Computed values

Crystal	Space group	System	Theory	Remark	Result	observed
rubidium copper gallium fluoride (RbCuGaF6)	P312	-	r2SCAN meta-GGA	doubtful: the average over energy may be far from the value at the Fermi level itself, and can even change the other way	electronic density of states near the Fermi level (within about 0.2 eV) 0.592 states/eV per atom	-
MoCo5Si4	P4/mmm	on the lattice of MoRu5Si4	rev-vdW-DF2	-	electronic density of states near the Fermi level (within about 0.2 eV) 0.605 states/eV per atom; near-EF spin polarization 1.77 %; largest on-site spin moment 0.787 Bohr magnetons	-
strontium tantalum oxide (Sr2TaO4)	I4/mmm	+3% strain along [100], no Poisson relaxation	r2SCAN meta-GGA	-	electronic density of states near the Fermi level (within about 0.2 eV) 0.359 states/eV per atom; energy relative to the unstrained structure 10.80 meV per atom; tension-positive uniaxial stress 7.747 GPa	-
V3PdCu intermetallic	I4mm	(001)-plane biaxial strain: -1.5%	vdW-DF2	-	electronic density of states near the Fermi level (within about 0.2 eV) 0.937 states/eV per atom	-
PdS	P63/mmc	-	GGA-PBEsol	-	electronic density of states near the Fermi level (within about 0.2 eV) 0.457 states/eV per atom; mean Fermi speed 4.101 10⁵ m/s; C11 152.0 GPa; C12 157.0 GPa; C13 125.0 GPa; C33 229.4 GPa	-
Ti5WRu4 intermetallic	P4/mmm	-	vdW-DF3-opt1	-	electronic density of states near the Fermi level (within about 0.2 eV) 0.482 states/eV per atom	-
BC2V6	R-3	-1% biaxial strain in the (0001) plane	r2SCAN meta-GGA	-	electronic density of states near the Fermi level (within about 0.2 eV) 0.692 states/eV per atom; energy relative to the unstrained structure 3.731 meV per atom; avg. in-plane stress (+ = tension) -5.487 GPa	-
Zr2Ta5	I4/mmm	on the lattice of Ti2Ta5	GGA-PBEsol	-	electronic density of states near the Fermi level (within about 0.2 eV) 1.406 states/eV per atom	-
AgCu2Al5	Cm	-	HSE06 hybrid DFT	-	electronic density of states near the Fermi level (within about 0.2 eV) 0.236 states/eV per atom	-
copper germanide (Cu2Ge)	Fm-3m	-	r2SCAN meta-GGA	-	electronic density of states near the Fermi level (within about 0.2 eV) 0.368 states/eV per atom; mean Fermi speed 10.75 10⁵ m/s	-
VPdAu	Pmmm	-	GGA-PBEsol	-	electronic density of states near the Fermi level (within about 0.2 eV) 0.759 states/eV per atom	-
YHf2Al4 intermetallic	I4/mmm	(001)-plane biaxial strain: -0.8%	BEEF-vdW	doubtful: the average over energy may be far from the value at the Fermi level itself, and can even change the other way	electronic density of states near the Fermi level (within about 0.2 eV) 0.777 states/eV per atom	-
Cu2AlYO2Se2	P4mm	at the lattice parameters of YScCu2O2Se2	WC	-	electronic density of states near the Fermi level (within about 0.2 eV) 0.077 states/eV per atom	-
Pd	Fm-3m	-	DFT-LDA	-	electronic density of states near the Fermi level (within about 0.2 eV) 2.148 states/eV per atom; mean Fermi speed 3.093 10⁵ m/s	-
Mo5Pd intermetallic	Cmmm	at the lattice parameters of Nb5Pd	WC	-	electronic density of states near the Fermi level (within about 0.2 eV) 1.057 states/eV per atom	-
FeCu	P4/mmm	-	r²SCAN-L	-	electronic density of states near the Fermi level (within about 0.2 eV) 0.760 states/eV per atom; mean Fermi speed 3.973 10⁵ m/s; near-EF spin polarization -62.62 %; largest on-site spin moment 2.742 Bohr magnetons	Fe0.5Cu0.5 (alloy, Fm-3m): ordered moment = 2.35 μB (for Fe, low-temperature saturation magnetization)
Ta5Al	Cmmm	+2.25% uniaxial strain along [010], other dimensions held	GGA-PBEsol	-	electronic density of states near the Fermi level (within about 0.2 eV) 0.968 states/eV per atom; energy relative to the unstrained structure 7.301 meV per atom; tension-positive uniaxial stress 5.982 GPa	-
In3BP4	Imm2	-1.2% biaxial strain in the (001) plane	r2SCAN meta-GGA	-	electronic density of states near the Fermi level (within about 0.2 eV) 0.068 states/eV per atom; energy relative to the unstrained structure 2.058 meV per atom; avg. in-plane stress (+ = tension) -1.091 GPa	-
PdCaPO6	P312	(0001)-plane biaxial strain: -2.4%	GGA-PBEsol	doubtful: the average over energy may be far from the value at the Fermi level itself, and can even change the other way	electronic density of states near the Fermi level (within about 0.2 eV) 0.676 states/eV per atom	-
NbRhNi2 intermetallic	P4/mmm	-	GGA-PBEsol	-	electronic density of states near the Fermi level (within about 0.2 eV) 0.485 states/eV per atom; mean Fermi speed 2.380 10⁵ m/s; Hill shear modulus 121.2 GPa; Young's modulus (Voigt–Reuss–Hill average) 312.6 GPa; C11 375.3 GPa; C12 204.2 GPa	-
Ga2B3N3P2	I-4m2	-	HSE06 hybrid DFT	-	electronic density of states near the Fermi level (within about 0.2 eV) 0.201 states/eV per atom	-
3R-tantalum disulfide	-	under uniaxial strain of +0.5% in the [1-100] direction	vdW-DF-C09	-	electronic density of states near the Fermi level (within about 0.2 eV) 0.788 states/eV per atom; mean Fermi speed 2.591 10⁵ m/s	-
magnesium lead tin selenide (MgPb2Sn2Se5)	R3m	at the lattice parameters of MgPb2Sn2S5	mBEEF	-	electronic density of states near the Fermi level (within about 0.2 eV) 0.029 states/eV per atom	-
tungsten molybdenum chromium nitride (W2Mo2CrN5)	P3m1	-	TPSS	-	electronic density of states near the Fermi level (within about 0.2 eV) 0.673 states/eV per atom	-